K2NiF4-type Sr$_{2}$MnO$_{4}$, (001) surface plane, slab thickness = 18.8 Å | PBE (remark: not the ground state) | calculated band gap: 0.00 eV
In4GaB3Al2Sb10 (C2) | PBEsol (remark: doubtful: the gap is so narrow that the bands may be crossed or inverted) | calculated band gap: 0.03 eV
In3AlGa2N6 (P31m), (10-10) surface, 10.1 Å film | r²SCAN | calculated band gap: 1.11 eV
CuSbS$_{2}$ (Pnma), (100) surface plane, slab thickness = 9.0 Å | PBE+D3(BJ) | calculated band gap: 0.34 eV; vs observed: CuSbS2 (Pnma): band gap = 1.5 eV (direct, p-type)
ordered CdS$_{0.5}$Se$_{0.5}$ (R$\bar{3}$m), (11$\bar{2}$0) surface plane, slab thickness = 7.9 Å | PBE | calculated band gap: 0.26 eV
Al$_{3}$Ag (Pm$\bar{3}$m) | revPBE | calculated band gap: 0.00 eV
PbSi3CGe3 (Cm), (010) surface, 3.8 Å film | LDA | calculated band gap: 0.00 eV
Na2Mg2SbAs (Pmma) | HSE06 | calculated band gap: 1.71 eV
Na$_{2}$CdSnSe$_{4}$ (C2/m), (010) surface plane, slab thickness = 8.0 Å | PBE0@PBE | calculated band gap: 3.07 eV
KInS2 (R-3m), (11-20) surface, 5.8 Å film | LDA | calculated band gap: 1.46 eV
α-GeS, two-dimensional crystal, 1 monolayer | rev-vdW-DF2 | calculated band gap: 1.58 eV; vs observed: GeS (Pnma): band gap = 1.6 eV (nanostructure, 60 layers, absorption edge)
ordered Ge$_{0.5}$Si$_{0.5}$O$_{2}$ (P$\bar{4}$2$_{1}$m), (001) surface plane, slab thickness = 11.2 Å | PBEsol | calculated band gap: 0.93 eV